## orthorhombic Be3Se2S [Imm2], (132)-oriented surface
r2SCAN+rVV10 results
surface energy: 0.75 J/m²

## monoclinic RuO4 [C2/c]
r2SCAN+U results
density ρ: 3.51 g/cm^3
decomposition energy ΔE_d (compound minus competing phases): 205 meV atom⁻¹
experimental value: density 3.29 g/cm³ (monoclinic, relative density)

## Ti3Si2 [P4/mbm], (100) surface
r²SCAN results
surface energy: 2.38 J/m²

## CsLaTh2O6 [P21/m], (010) surface, atoms: as cut
HSE06, as a correction to r2SCAN results
IP_HSE06: 5.07 eV
electron affinity χ calculated with HSE06: 0.61 eV

## Mo2GeB2 [Pmmn]
r²SCAN results
total magnetic moment per atom: 0.00 μ_B/atom

## monoclinic Cu2GeS3 [Cc]
HSE06 results
calculated smallest direct band-gap energy E_g,dir: 1.20 eV
experimental value: band gap 1.65 eV (powder, 295 K, quantum-efficiency edge)

## Ba3SnTe4 [Cmm2]
HSE06 results
V/N: 41.3 Å3/atom

## monoclinic Zr4CuAl7 [P2/m]
r²SCAN results
total magnetic moment per atom: 0.00 μ_B/atom